Simulation summary

| crystal | symmetry | case | expt. | functional | volume per atom [Å3/atom] |
|---|---|---|---|---|---|
| W2GeSi3 | I41md | uniaxial [001] strain of +1% | - | r2SCAN | 14 |
| hcp Ru | - | under 4 GPa pressure | Ru (P63/mmc) at ambient pressure: volume 13.55 Å³/atom (diffraction) | PBE | 14 |